First-principles data

formula	space group	measured	method	atomic volume [Å3/atom]
CdC4N2H14Cl4	P21/c	volume 10.86 Å³/atom (293 K, diffraction)	r2SCAN+D4	11
Pr12Ni6Sb	Im-3	-	r2SCAN+rVV10	27